DFT results

| crystal | space group | system | method | calculated VBM–CBM gap [eV] | observed |
|---|---|---|---|---|---|
| In2GaP2As | I-4m2 | - | r²SCAN | 0.90 | - |
| MgGeO$_2$ | R$\bar{3}$m, No. 166 | - | HSE06@PBE | 1.92 | - |
| SrAg | P4/mmm, No. 123 | - | r²SCAN | 0.00 | - |
| ScAl2N3 | I-4m2 | -1.5% uniaxial strain along [110], other dimensions held | optB88-vdW | 2.52 | - |
| galena (PbS) | Fm-3m | +2% biaxial strain in the (001) plane | PBE+SOC | 0.32 | unstrained PbS (Fm-3m): band gap 0.41 eV (direct) |
| fcc Ag | - | (001) biaxial strain, ε = -0.75% | LDA | 0.00 | unstrained Ag (Fm-3m): band gap 0 eV (a metal, no gap) |
| rocksalt SrS | Fm$\bar{3}$m, No. 225 | - | HSE06@PBE | 3.47 | band gap 4.3 eV (rock salt, indirect) |
| 2H-LiNbS2 | P63/mmc | -1% uniaxial strain along [0001] | LDA | 0.63 | - |
| antifluorite K$_2$Te | - | biaxially strained by +2% in the (001) plane, cell otherwise fixed | PBE+D3 | 2.11 | - |
| rocksalt CaS | Fm$\bar{3}$m, No. 225 | +2.4% uniaxial deformation along [001] | WC | 2.20 | unstrained CaS (NaCl structure, Fm-3m): band gap 4.43 eV (2 K, indirect, X-Gamma) |
| tetragonal TlInSe2 | I4/mcm | - | r²SCAN | 1.04 | band gap 1.2 eV (indirect) |
| rocksalt MgO | - | (111) biaxial strain, ε = -3.6% | GW (G0W0@PBE) | 7.71 | unstrained MgO (Fm-3m): band gap 7.8 eV (direct) |